Computed values

formula & symmetry & system & method & remark & result & expt. \\
\hline
C10H6I2N2O4 & P-1 & - & rVV10 & - & ΔHf -0.30 eV per atom & - \\
AlScAg2S2Te2 & C2 & - & PET-MAD-S 1.6 (machine-learned potential) & without LO-TO splitting & maximum zone-center phonon frequency (no LO-TO splitting) 393 cm-1 & - \\
bcc niobium & - & -2% uniaxial strain along [001] & BEEF-vdW & - & volume 18.1 Å3/atom & unstrained Nb (Im-3m): volume = 18.56 Å³/atom (diffraction) \\
SnSi7C2Ge6 & R3m & -0.8% biaxial strain in the (0001) plane & DFT-PBEsol & - & calculated energy gap 0.00 eV & - \\
Co5Al4 & I4/mmm & - & hybrid DFT (HSE06) & - & D(E) averaged from about 0.2 eV below to about 0.2 eV above EF 0.137 states/eV per atom; degree of spin polarisation around EF 34.29 %; largest atomic spin magnetic moment 1.931 μ_B & - \\
iron phosphate & I41/a & at 6 GPa & hybrid DFT (HSE06) & - & magnetic moment per atom 0.83 Bohr magnetons per atom & - \\
ZnPbS2 & P3m1 & at 2 GPa & SevenNet-l3i5 (machine-learned potential) & - & volume 25.6 Å3/atom & - \\
Au4Zr & I4/m & +2% biaxial strain in the (001) plane, other dimensions held & hybrid DFT (HSE06) & - & calculated energy gap 0.00 eV & - \\
GaBa2O3Br & P4/nmm & - & DFT (LDA) & doubtful: it includes the strain energy of another functional's geometry & ΔHf -2.62 eV per atom & - \\
AlZn2Au4 & I4/mmm & - & AM05 & doubtful: it relaxed to a cell whose proportions differ from the given one's by over 8% & ΔHf -0.21 eV per atom & - \\
IrSi4O10 & P4/ncc & - & r²SCAN+D3(BJ) & - & ΔHf -2.42 eV per atom & - \\
Zn3Pb2S5 & R3m & at 3 GPa & DFT-PBEsol & - & volume 22.8 Å3/atom & - \\
SnSbO4 & I-4m2 & on the lattice of SnBiO4 & DFT (LDA) & - & D(E) averaged from about 0.2 eV below to about 0.2 eV above EF 0.220 states/eV per atom & - \\
C2H4FNS & P-1 & - & CAM-B3LYP & - & calculated energy gap 7.06 eV & - \\
thiourea & P21212 & - & vdW-DF-cx & - & effective mass of electrons 1.29 m0 & - \\
BiCuBaS3 & P21/m & -0.75% uniaxial strain along [010] & DFT (r2SCAN) & - & volume 25.2 Å3/atom & - \\
cubic perovskite lead hafnate & - & - & r²SCAN50 & - & volume 13.6 Å3/atom & PbHfO3 (Pbam): volume = 14.12 Å³/atom (diffraction) \\
InAlO3 & R3c & -1.5% biaxial strain in the (0001) plane & rev-vdW-DF2 & - & effective mass of electrons 0.31 m0 & - \\
In3Hg2Ag3Se8 & P-4 & - & DFT-PBEsol & - & volume 27.7 Å3/atom & - \\
hafnium lead carbide MAX phase & - & - & DFT (r2SCAN) & - & mass density 13.38 g cm⁻³; mean NN distance 2.491 Å; lattice constant a 3.366 Å; unit-cell edge length c 14.57 Å; average Pb-site bond length (12 nearest neighbors) 3.248 Å & a = 3.358 Å (powder) \\
Sc6O & P-31m & -2.4% biaxial strain in the (0001) plane & r²SCAN+rVV10 & - & D(E) averaged from about 0.2 eV below to about 0.2 eV above EF 1.434 states/eV per atom & - \\
silver(III) oxide & Fdd2 & +2% biaxial strain in the (100) plane & HSEsol & - & calculated energy gap 1.63 eV & - \\
BaPbTa2O6 & P4/mmm & - & DFT (r2SCAN) & - & volume 13.6 Å3/atom & - \\
SnPb4STe4 & I4/mmm & -2.4% uniaxial strain along [001] & PET-OMAD-S (machine-learned potential) & - & E_strain 7.524 meV per atom; uniaxial stress σ (positive in tension) -3.364 GPa & - \\
magnesium orthosilicate & P-3m1 & - & MS2 & - & effective mass of electrons 0.40 m0 & - \\
MoReS2Te2 & Imm2 & +1.6% biaxial strain in the (001) plane, other dimensions held & DFT (r2SCAN) & - & D(E) averaged from about 0.4 eV below to about 0.4 eV above EF 0.427 states/eV per atom; E_strain 4.965 meV per atom; average of the two in-plane principal stresses (tension taken as positive) 2.221 GPa & - \\
Pt2Pd3Co4 & C2/m & on the lattice of Co4Pd3Ni2 & hybrid DFT (HSE06) & - & magnetic moment per atom 1.11 Bohr magnetons per atom & - \\
In5Br4I & C2/m & +2.4% shear strain between [001] and [010] & WC & doubtful & hole conductivity effective mass (directional harmonic mean) 0.231 m0 & - \\
Al2GaInN3P & Imm2 & - & SCAN & doubtful: the gap is so narrow that the bands may be crossed or inverted & calculated energy gap 0.02 eV & - \\
Fe3ZnCd2 & P4/mmm & - & DFT (LDA) & - & magnetic moment per atom 1.16 Bohr magnetons per atom & - \\
GePb8C3 & P3m1 & +1% biaxial strain in the (0001) plane & hybrid DFT (HSE06) & - & calculated energy gap 0.00 eV & - \\
C6H15Cl3CuN2O & Pna21 & at 0.5 GPa & B1WC & - & largest atomic spin magnetic moment 0.627 μ_B & - \\